vdW-DF-C09 run on Ti2RuFeO6 (R3, #146) (remark: doubtful: it includes the strain energy of another functional's geometry) finished: formation energy from the elements = -2.5 eV atom⁻¹
r²SCAN run on FePdB2 (Amm2, #38) (remark: doubtful: it includes the strain energy of another functional's geometry) finished: formation energy from the elements = 0.0 eV atom⁻¹
LDA run on PbSnSSe (R3m, #160) finished: formation energy from the elements = -0.3 eV atom⁻¹
AM05 run on ZnCdGaIn3O8 (R3m, #160) (remark: doubtful: it includes the strain energy of another functional's geometry) finished: formation energy from the elements = -1.5 eV atom⁻¹
GGA-PBE run on Zr4V4W3Re (C2/m) finished: formation energy from the elements = -0.2 eV atom⁻¹
AM05 run on Mg4GeSiO8 (P3m1, #156) finished: formation energy from the elements = -2.5 eV atom⁻¹
GGA-PBE run on lithium tantalate (P4/mbm, #127) (remark: doubtful: it includes the strain energy of another functional's geometry) finished: formation energy from the elements = -2.7 eV atom⁻¹; vs lab value: LiTaO3 (hexagonal, R3c): formation enthalpy = -1419.2 kJ/mol (298 K)
optB88-vdW run on TaPtTe4 (P2/m, #10) (remark: doubtful: it includes the strain energy of another functional's geometry) finished: formation energy from the elements = -0.2 eV atom⁻¹
r²SCAN run on GaAlN2 (P3m1, #156) finished: formation energy from the elements = -1.2 eV atom⁻¹
GGA-PBE run on BaCd3S4 (Pm-3m, #221) finished: formation energy from the elements = -0.7 eV atom⁻¹
MACE-MPA-0 (machine-learned potential) run on SnGe2Si2 (Cm, #8) finished: formation energy from the elements = 0.1 eV atom⁻¹
r²SCAN+D3(BJ)-ATM run on NbMo3S6Se2 (P3m1, #156) (remark: doubtful: it includes the strain energy of another functional's geometry) finished: formation energy from the elements = -1.0 eV atom⁻¹
GGA-PBE run on Pb2MnHgO4 (P4/mmm, #123) finished: formation energy from the elements = -1.1 eV atom⁻¹
rev-vdW-DF2 run on Mn2PCl (P4mm, #99) finished: formation energy from the elements = -0.2 eV atom⁻¹
rSCAN run on Nb3AlC2 (P63/mmc, #194) (remark: doubtful: it includes the strain energy of another functional's geometry) finished: formation energy from the elements = -0.7 eV atom⁻¹
PET-OMat-S (machine-learned potential) run on Cu3Sb2 (Pn-3m, #224) finished: formation energy from the elements = 0.2 eV atom⁻¹
PW91 run on In4Ga3P5As2 (R3m) finished: formation energy from the elements = -0.3 eV atom⁻¹
RPBE run on LaRu3Si2 (P6/mmm, #191) (remark: doubtful: it includes the strain energy of another functional's geometry) finished: formation energy from the elements = -0.6 eV atom⁻¹
r²SCAN run on silver telluride (I4/mmm, #139) finished: formation energy from the elements = -0.1 eV atom⁻¹; vs lab value: Ag2Te (P21/c): formation enthalpy = -37.3 kJ/mol
r²SCAN+D4+SOC run on RbThCuS3 (Cmcm, #63) (remark: doubtful: it includes the strain energy of another functional's geometry) finished: formation energy from the elements = -1.7 eV atom⁻¹
GGA-PBE run on Li4CaHgSn2 (R-3m) finished: formation energy from the elements = -0.4 eV atom⁻¹
GGA-PBE run on Li2SnF6 (P-31m) finished: formation energy from the elements = -2.7 eV atom⁻¹
revTPSS run on Sc2LuAlO6 (P-6m2) (remark: doubtful: it includes the strain energy of another functional's geometry) finished: formation energy from the elements = -3.3 eV atom⁻¹
revPBE run on fluorite-type PtGa2 (Fm-3m, #225) finished: formation energy from the elements = -0.6 eV atom⁻¹
GGA-PBE run on Ge2InTaO6 (P4/mmm, #123) finished: formation energy from the elements = -1.4 eV atom⁻¹
PET-MAD-S 1.6 (machine-learned potential) run on GaB4N3P2 (R3m, #160) finished: formation energy from the elements = -0.4 eV atom⁻¹
GGA-PBE run on Nd2Mo2Fe15 (R-3m, #166) finished: formation energy from the elements = 0.0 eV atom⁻¹
MACE-MPA-0 (machine-learned potential) run on FeNiBi2 (Cmmm, #65) finished: formation energy from the elements = 0.3 eV atom⁻¹
GGA-PBEsol run on PdNi3Ge2Si2 (Pm, #6) (remark: doubtful: it includes the strain energy of another functional's geometry) finished: formation energy from the elements = -0.5 eV atom⁻¹
r²SCAN run on titanium monosilicide (Cmmm, #65) finished: formation energy from the elements = -0.5 eV atom⁻¹; vs lab value: TiSi (Pnma): formation enthalpy = -145 kJ/mol, or -0.752 eV/atom (direct reaction calorimetry)
revTPSS run on WMo3S4Se4 (Pm, #6) (remark: doubtful: it includes the strain energy of another functional's geometry) finished: formation energy from the elements = -0.8 eV atom⁻¹
PBE+D3(BJ) run on CdZnSeTe (Pmm2, #25) finished: formation energy from the elements = -0.3 eV atom⁻¹